DFT results

Within PW91, an ultrathin sheet of ordered Hf0.5Ti0.5Se2 (+2.25% biaxial strain in its plane) is found to have a calculated min. direct gap of 0.161 eV.
Within LDA, CdHg2Te3 in C2 (+2.4% biaxial strain in the (001) plane, other dimensions held) is found to have a calculated min. direct gap of 0.522 eV.
ordered Ga0.5In0.5N in P3m1 was studied in HSE06, where its calculated min. direct gap equals 1.408 eV. In experiments on Ga0.5In0.5N (alloy, wurtzite, P63mc), the band gap is 1.75 eV (film, 295 K, optical absorption).
Within PBEsol, ordered ZnS0.5Se0.25Te0.25 in P3m1 is found to have a calculated min. direct gap of 0.349 eV.